GGA-PBEsol predicts that Co6CuRuAl4 (I4mm) has a ρ of 7.475 g/cm3, a ⟨d_NN⟩ of 2.430 Å, a unit-cell parameter a of 3.904 Å, a cell length c of 18.25 Å, a mean Cu–neighbor distance (14 nearest neighbors) of 2.689 Å and a mean Ru–neighbor distance (14 nearest neighbors) of 2.682 Å.
r²SCAN+rVV10 predicts that 3R-tantalum disulphide ((0001) in-plane biaxial strain of +2%) has a V/N of 20.3 Å^3/atom. Measurements on unstrained TaS2 (Fmm2) find a volume of 35.06 Å³/atom (diffraction).